Simulation summary

- LiBaF3 (Pm-3m): r²SCAN calculated band gap 7.40 eV [expt.: optical gap = 10.08 eV (single crystal, VUV absorption edge)]
- KY(TeO3)2 (Pnma): LDA volume 15.8 Å³ per atom [expt.: volume = 17.39 Å³/atom (298 K, diffraction)]
- orthoferrite samarium ferrite (Pnma): vdW-DF3-opt2 (remark: 4f moments left out) spin moment of Fe 3.49 μB [expt.: ordered moment = 3.692 μB (single crystal, for Fe, single-crystal neutron diffraction at 300 K)]
- RbOs2O6 beta-pyrochlore: LDA spin moment of Os 0.00 μB
- C14 Laves phase TaFe2: revTPSS energy of formation -0.21 eV per atom [expt.: formation enthalpy = -0.199 eV/atom (298 K)]
- rutile titanium(IV) oxide (P42/mnm): MS2 bulk modulus 230 GPa [expt.: bulk modulus = 216 GPa (rutile, isothermal)]
- Cu3Au-type Pd3Sn: BEEF-vdW energy of formation -0.49 eV per atom
- zirconium silicon sulfide (ZrSiS) (P4/nmm): vdW-DF-cx energy of formation -1.35 eV per atom
- orthorhombic zinc silicon nitride: optB88-vdW lattice constant a 5.271 Å, lattice constant b 6.293 Å, lattice constant c 5.064 Å [expt.: a = 5.246, b = 6.28, c = 5.022 Å (powder XRD, on the paper's own axes)]
- PtTe (R-3m): PBEsol lattice constant a 3.964 Å, lattice constant c 19.828 Å [expt.: a = 3.953, c = 19.794 Å (single crystal, 200 K, single-crystal X-ray diffraction)]
- Sr2CdGe2OS6 (P-421m): rVV10 lattice constant a 9.723 Å, lattice constant c 6.255 Å [expt.: a = 9.573 Å (tetragonal)]
- Zn2MoO4(SeO3) (P21): r2SCANh calculated least direct gap 5.13 eV
- ferruccite (sodium borofluoride) (Cmcm): vdW-DF2 calculated band gap 7.68 eV
- LiGaSe2 (Pna21): RPBE calculated band gap 2.06 eV [expt.: band gap = 3.34 eV (single crystal, 298 K)]
- cesium vanadium trioxide (CsVO3) (Pbcm): r2SCAN+rVV10 lattice constant a 5.331 Å, lattice constant b 12.137 Å, lattice constant c 5.764 Å [expt.: a = 5.393, b = 12.249, c = 5.786 Å (diffraction, on the paper's own axes)]
- LaPO4 (P21/c): r2SCAN, at 300 K with vibrations volume 13.0 Å³ per atom [expt.: volume = 12.66 Å³/atom (diffraction)]
- HfAu3 (Pmmn): r2SCANh energy of formation -0.51 eV per atom
- CsErZnSe3 (Cmcm): vdW-DF2 (remark: 4f levels left out) calculated least direct gap 1.86 eV [expt.: optical gap = 2.56 eV (for the face normal to the 10.9 Å axis, at an unstated temperature, by optical absorption, on a single crystal)]
- rubidium iron molybdate (RbFeMo2O8) (P-3m1): revPBE+D3 (remark: D3 may have made this false) volume 18.2 Å³ per atom
- α-BIBO (C2): PBE+D3 energy of formation -2.17 eV per atom
- orthorhombic arsenic anhydride: BEEF-vdW volume 12.8 Å³ per atom [expt.: volume = 12.07 Å³/atom (diffraction)]
- α-cuprous thiocyanate: HSE06+D3 calculated least direct gap 3.79 eV [expt.: CuSCN (rhombohedral beta-CuSCN, R3m): smallest direct gap = 3.84 eV (film, UV-vis absorption)]
- gadolinium orthoaluminate perovskite: revPBE+D3 (remark: of the electrons alone, at long wavelengths) refractive index 2.12, birefringence 0.0331
- europium iron garnet (EuIG): PBE0 spin moment of Eu 5.92 μB, spin moment of Fe 4.03 μB